Computed values

Pb5CdSe3S3 (P4/mmm, no. 123) | PET-MAD-S 1.6 (machine-learned potential) | lowest zone-centre optic mode frequency (negative when imaginary) -28.97 1/cm
Sc3RuIr2Al3 (P-62m, no. 189) | DFT (r2SCAN) (remark: doubtful) | density of states N(E) averaged over approximately EF ± 0.2 eV 0.736 states/eV per atom
CaRhFeP2 (I-4m2, no. 119) | vdW-DF2 (remark: doubtful: it relaxed to a cell whose proportions differ from the given one's by over 8%) | atomic volume 17.7 A^3/atom
Pb2Zn3HgTe6 (C2/m, no. 12) | DFT-PBEsol | computed band gap 0.00 eV
La2FeAlSe6 (Fm-3m, no. 225) | AM05 | density of states N(E) averaged over approximately EF ± 0.2 eV 0.762 states/eV per atom | spin polarisation near the Fermi level -42.10 % | maximum local spin moment 2.679 Bohr magnetons
YAl6BN8 (P3m1, no. 156) | SCAN | electron effective mass m* 1.59 m_e
Ag2S3 (Immm, no. 71) | DFT-PBEsol | density of states N(E) averaged over approximately EF ± 0.2 eV 0.418 states/eV per atom
CaBi2TiO6 (R3, no. 146), at 8 GPa | DFT (r2SCAN) | atomic volume 13.1 A^3/atom
delafossite CuInO2 | HISS | computed band gap 2.68 eV
Pb3ZnS4 (P-43m) | PET-OMat-S (machine-learned potential) | elastic constant C11 46.68 GPa | elastic constant C12 38.06 GPa | elastic constant C44 -9.82 GPa
C12H8AgN5O3 (C2, no. 5) | HSE06+D3 | atomic volume 11.2 A^3/atom [experimental value: volume = 11.46 Å³/atom (293 K, diffraction)]
La4Ni6Pt2SiGe7 (I-42m, no. 121) | hybrid DFT (HSE06) | E_form -0.84 eV atom⁻¹
HfZrB (P2/m), -1.6% biaxial strain in the (001) plane | DFT-PBEsol | atomic volume 15.8 A^3/atom
Ag2Si3 (P-3m1, no. 164) | DFT-PBEsol | E_form 0.35 eV atom⁻¹
Zn2InSb2 (I4/mmm, no. 139), -2.4% biaxial strain in the (110) plane | HSE12s | atomic volume 25.1 A^3/atom
ZnSb4Te7 (P-3m1, no. 164) | rev-vdW-DF2 | E_form -0.14 eV atom⁻¹
Sc5Sb4Te (I4/m, no. 87) | HSEsol | density of states N(E) averaged over approximately EF ± 0.2 eV 0.206 states/eV per atom
51R-SiC (R3m, no. 160), +2.4% uniaxial strain along [0001] | DFT (LDA) | computed band gap 1.85 eV [experimental value: unstrained SiC (phase not stated): band gap = 3.3 eV]
C6H12N2S4 (P-1, no. 2) | r2SCAN+rVV10 (remark: doubtful: it includes the strain energy of another functional's geometry) | E_form -0.12 eV atom⁻¹
TiMn4Mo (F-43m, no. 216) | DFT-PBEsol | K0 270 GPa
SnWS2Se2 (P-3m1, no. 164) | vdW-DF3-opt1 | atomic volume 21.4 A^3/atom
Co2NiSn (P4/mmm, no. 123) | DFT-PBEsol | K0 196 GPa
brannerite-type ZnV2O6, +2% uniaxial strain along [001], other dimensions held | DFT-PBEsol (remark: doubtful) | electron effective mass m* 1.71 m_e
C34H28N4 (C2/m, no. 12), at 3 GPa | HSE06+D3(BJ) | lowest zone-centre optic mode frequency (negative when imaginary) 31.54 1/cm
Cu2GeS3 (Imm2, no. 44), at 10 GPa | DFT (r2SCAN) | atomic volume 16.6 A^3/atom
SbGaO2S (P4mm, no. 99) | DFT (LDA) | electron effective mass m* 0.29 m_e
PbTaO3 (Pm-3m, no. 221) | DFT (r2SCAN) | density of states N(E) averaged over approximately EF ± 0.4 eV 0.390 states/eV per atom
Hf3Rh (Pm-3n, no. 223) | BLYP (remark: doubtful: the cell is unstable against strain in DFT) | elastic constant C11 170.4 GPa | elastic constant C12 109.3 GPa | elastic constant C44 -74.71 GPa
Pb5Si10C (P3m1, no. 156), on the lattice of Sn5Si10C | DFT (r2SCAN) | density of states N(E) averaged over approximately EF ± 0.4 eV 0.259 states/eV per atom
C6H15N3O7 (P21), at 3 GPa | r2SCAN+D3(BJ) | computed band gap 4.24 eV
FePdAs (P4/nmm, no. 129) | DFT-PBEsol | lowest zone-centre optic mode frequency (negative when imaginary) 82.48 1/cm | reflectance at 589 nm 47.60 % | refractive index n (λ = 589 nm) 3.209 | imaginary refractive index (589 nm) 2.604 | refractive index n (λ = 193 nm) 2.078 | imaginary refractive index (193 nm) 1.969
face-centered cubic Rn, started as R-3m | BEEF-vdW | Hill-averaged shear modulus GH 1.30 GPa | VRH-averaged elastic modulus E 3.40 GPa | elastic constant C11 3.90 GPa | elastic constant C12 2.54 GPa | elastic constant C44 1.99 GPa